Computed values

[r2SCAN] ordered Hf0.5Ti0.5Sn [P4/mmm]: density of states within about 0.2 eV of the Fermi level = 0.494 states/eV per atom, mean Fermi velocity = 4.792 10⁵ m/s, Drude plasma energy (mean over directions) = 4.707 eV, Drude plasma energy (in the basal plane) = 4.961 eV, resistivity times mean free path, ρλ (mean over directions) = 14.43 10⁻¹⁶ Ω m², resistivity times mean free path, ρλ (in the basal plane) = 13.69 10⁻¹⁶ Ω m²
[r²SCAN+rVV10] Sr2Sb2O7 [Imma]: volume = 13.5 Å³/atom
[HSE06] Co2SbAsO2 [P2_1]: volume = 12.5 Å³/atom
[rVV10] CaAgSeBr [R-3m], on the lattice of CaAgSeI (remark: without LO-TO splitting): top optical phonon = 220 cm-1
[PBEsol] GeGa2O4 [Ama2]: static permittivity = 10.8
[PBEsol+U] AgCuGa2O4 [P-6m2], at 1.5 GPa: lowest optical phonon at the zone centre (negative if imaginary) = 38.40 cm⁻¹
[optB88-vdW] Sn3SeS5 [R3]: calculated smallest direct gap = 0.900 eV
[PBEsol] ordered YSc0.5In0.5N2 [Cmmm], +2.4% (001) biaxial strain, out-of-plane dimension fixed (remark: without LO-TO splitting): top optical phonon = 580 cm-1
[PBEsol] KCuSe (potassium copper selenide) [P6_3/mmc] (remark: without LO-TO splitting): top optical phonon = 199 cm-1
[AM05] C54 titanium disilicide [Fddd]: volume = 13.7 Å³/atom; vs experimental value: volume 14.14 Å³/atom (diffraction)
[HSE06] strontium thioaluminate (SrAl2S4) [I422]: density = 2.704 g/cm³, mean distance to the nearest neighbour = 2.388 Å, lattice constant a = 7.499 Å, lattice constant c = 5.893 Å, mean distance from the Sr site to its 8 nearest neighbours = 3.176 Å
[MACE-MPA-0 (machine-learned potential)] Al3BN2P2 [P3m1] (remark: without LO-TO splitting): top optical phonon = 664 cm-1
[PBEsol] ScRh2NiB [P4/mmm]: bulk modulus = 207 GPa
[r2SCAN] KCd2BO3BrCl [R3], with the lattice vectors of RbCd2BO3BrCl: lowest optical phonon at the zone centre (negative if imaginary) = 29.07 cm⁻¹
[HSE06] Si3C [P3m1], P = 5 GPa: density of states within about 0.2 eV of the Fermi level = 0.169 states/eV per atom, mean Fermi velocity = 5.211 10⁵ m/s
[HSE06] V4NiPd [Cmmm], -1.5% biaxial strain in the (001) plane: density of states within about 0.2 eV of the Fermi level = 0.686 states/eV per atom, energy relative to the unstrained cell = 3.612 meV/atom, mean in-plane stress, positive in tension = -2.348 GPa